Computed values

compound; symmetry; case; method; result; lab value
WC-type NbN; P-6m2; -0.5% uniaxial strain along [0001]; DFT (LDA); "a-axis length 2.922 Å; lattice parameter c 2.826 Å; volumetric mass density 8.498 g/cc; mean nearest-neighbour distance 2.200 Å; minimum first-shell distance around Nb 2.200 Å; first-shell Nb bond distance (max.) 2.200 Å"; "unstrained NbN (WC type, P-6m2): a = 2.95 Å (Nb-rich limit of homogeneity range); unstrained NbN (cubic, Fm-3m): density 8.36 g/cm³ (theoretical density)"
ZnNa2Si2O6; Fdd2; +0.75% [010] uniaxial strain; DFT (PBE); "a-axis length 7.205 Å; cell parameter along the b axis 21.82 Å; lattice parameter c 7.521 Å; volumetric mass density 2.961 g/cc; mean nearest-neighbour distance 1.783 Å; minimum first-shell distance around Zn 1.962 Å"; "ZnNa2Si2O6 (Fdd2): a = 7.12, b = 21.503, c = 7.4 Å (diffraction, on the paper's own axes); unstrained ZnNa2Si2O6 (zinc chkalovite, Fdd2): density 3.1 g/cm³"
SrAl2ZrO6; R32; at 12 GPa; DFT (PBEsol); "a-axis length 5.176 Å; lattice parameter c 12.45 Å; volumetric mass density 5.673 g/cc; mean nearest-neighbour distance 1.923 Å"; -
CuAgI2; -; free-standing 2D crystal; DFT (PBE); "a-axis length 4.311 Å; cell parameter along the b axis 8.889 Å; mean nearest-neighbour distance 2.719 Å; thickness t measured between outermost atomic centres 3.777 Å"; -